PBE+D3(BJ) run on FeNbS4 in P-6m2, No. 187 finished: magnetic moment = 0.24 μB per atom
DFT-PBE run on HgInO in P4/mmm, No. 123 finished: calculated electronic band gap = 0.00 eV
GW (G0W0 from PBE) run on GeSi3O8 in Immm finished: calculated electronic band gap = 6.56 eV
DFT (LDA) run on K2PtSSe in Pmmm, No. 47 finished: cell length a = 3.651 angstrom, b-axis lattice constant = 7.013 angstrom, c-axis length = 9.337 angstrom, mass density = 5.338 g/cm^3, average nearest-neighbor distance = 2.721 angstrom, minimum first-shell coordination distance d_min of Pt = 2.365 angstrom
DFT-PBE run on Ni6Pd in R-3, No. 148 finished: V/N = 11.6 Å3/atom
LAK run on beta-GaN finished: V/N = 11.8 Å3/atom [experimental value: GaN (P63mc): volume = 11.52 Å³/atom (diffraction)]
DFT-PBE run on AlAs2Ga2Sb in P3m1, No. 156 finished: V/N = 25.9 Å3/atom
PBE+U run on Cs2F6FeRb in Fm-3m, No. 225 finished: magnetic moment = 0.50 μB per atom
DFT-PBE run on HfFe6Ge6 in P6/mmm, spins alternating (0001) planes finished: magnetic moment = 0.00 μB per atom
GFN1-xTB (tight binding) run on TiO2-II in Pbcn, -3% biaxial strain in the (010) plane finished: ΔE vs. the undeformed cell = 15.52 meV atom⁻¹, mean in-plane stress σ∥ (positive = tensile) = -9.316 GPa
GFN1-xTB (tight binding) run on C3Si in P-4m2, No. 115 finished: bulk modulus B0 = 314 GPa
DFT-r2SCAN run on MoN2W in Pmm2, No. 25, -2% uniaxial strain parallel to [100] finished: cell length a = 2.802 angstrom, b-axis lattice constant = 2.889 angstrom, c-axis length = 4.982 angstrom, mass density = 12.68 g/cm^3, average nearest-neighbor distance = 2.168 angstrom, minimum first-shell coordination distance d_min of N = 2.158 angstrom